Simulation summary

tetragonal CrSn2 in I4/mcm, tetragonal | PBEsol+DMFT | highest long-lived on-site d-electron moment in the paramagnetic (PM) phase: 1.027 μB | maximum instantaneous local moment of a d shell: 2.260 μB | quasi-particle mass in units of the bare band mass: 1.954
Rb6GaBAs4 in C2 | PET-MAD-S 1.6+D3(BJ) (machine-learned potential) | formation energy from the elements: -0.53 eV/atom
orthorhombic La2LuSn2 in Immm, orthorhombic, fixed La2ScSn2 cell | r²SCAN | ⟨d_NN⟩: 3.121 Å | average distance from the Lu site to its 4 nearest neighbors: 2.974 Å
monoclinic CH5NO2 in Pc, monoclinic, under 2 GPa | rVV10 | average volume per atom: 7.9 Å^3/atom
cubic Ta3Ni in Pm-3n, cubic, fixed Ta3Ru cell | PET-OMat-S (machine-learned potential) | K_0: 158 GPa
tetragonal LaRe2B2 in I4/mmm, tetragonal | LDA | average volume per atom: 16.5 Å^3/atom
monoclinic Ba2Mg2Sb3 in C2/m, monoclinic, ε_[001] = -0.5%, uniaxial | HSE | largest Mg–ligand distance in the first coordination shell: 2.995 Å | avg. transverse strain ε_T: 0.110 %
trigonal PbMn2SeTe2 in P3m1, trigonal | MS2 (remark: not the ground state) | largest single-site spin moment (m_max): 4.448 μB
tetragonal TaFeNi2 in I4/mmm, tetragonal | EAM (force field) | G_VRH: 74.47 GPa | E_Hill: 199.9 GPa | total energy with respect to the Amm2 structure: 16.65 meV/atom | Voigt-Reuss-Hill Poisson ratio ν_VRH: 0.342 | longitudinal sound velocity v_l (polycrystalline): 5.022 km/s | transverse sound velocity v_t of the polycrystalline aggregate: 2.462 km/s
orthorhombic Li2O in Pnma, orthorhombic | GGA-PBEsol | computed smallest direct gap: 5.659 eV
tetragonal Y6Sc2CN in P4/mmm, tetragonal, fixed Y6Ga2CN cell | LAK | density of states within about 0.2 eV of the Fermi energy: 1.200 states/eV per atom
Li2InGaSe2Te2 in P1 | r²SCAN | formation energy from the elements: -0.86 eV/atom
AgInSe2 in R3m, Pm order with 50% unlike pairs | r²SCAN (remark: doubtful: it includes the strain energy of another functional's geometry) | energy per atom referenced to the R3m atomic arrangement: 0.022 meV/atom
rhombohedral KClF6 in R-3m, rhombohedral | PET-MAD-S 1.6 (machine-learned potential) | elastic constant C11: 39.31 GPa | elastic constant C12: 16.93 GPa | elastic constant C13: 9.37 GPa | elastic constant C33: 41.51 GPa | elastic constant C44: -1.96 GPa
tetragonal Ca3HfTiO7 in I4mm, tetragonal, under 8 GPa | r²SCAN | volumetric strain: -4.509 %
trigonal Hf3B2N in P-3m1, trigonal, ε_[0001] = -2.4%, uniaxial | SCAN+rVV10 | density of states within about 0.2 eV of the Fermi energy: 0.240 states/eV per atom
1T-NbS2, under 1.5 GPa | r2SCAN+D3(BJ) | density of states within about 0.2 eV of the Fermi energy: 0.586 states/eV per atom | average Fermi velocity: 4.604 10⁵ m/s
1T-SnSe2 in P-3m1, trigonal | optB88-vdW | average volume per atom: 26.8 Å^3/atom; vs expt.: volume = 25.64 Å³/atom (diffraction)
hexagonal BaTiSe3 | PET-OMAD-S (machine-learned potential) | average volume per atom: 24.8 Å^3/atom
hexagonal Co3Ni in P-6m2, hexagonal, +0.5% biaxial strain parallel to (0001) | GGA-PBEsol | average volume per atom: 10.5 Å^3/atom
hexagonal Ta4InC2As in P-6m2, hexagonal | HSE | wavenumber of the lowest-lying optical phonon at the Brillouin zone centre (negative if imaginary): 72.67 cm^-1
SnInBiTe4, 2D slab | GGA-PBEsol (remark: doubtful) | CBM depth below vacuum: 4.88 eV
monoclinic ordered Sr0.5Ca0.5AgO2 in C2/c, monoclinic | SevenNet-0+D3(BJ) (machine-learned potential) | G_VRH: 35.31 GPa | E_Hill: 93.27 GPa | Γ-point frequency of the computational cell's topmost phonon branch: 466.7 cm^-1 | energy per atom referenced to the P-1 atomic arrangement: 1.612 meV/atom | Voigt-Reuss-Hill Poisson ratio ν_VRH: 0.321 | longitudinal sound velocity v_l (polycrystalline): 4.756 km/s
tetragonal RuPt3 in P4/nmm, tetragonal | BEEF-vdW | average volume per atom: 15.4 Å^3/atom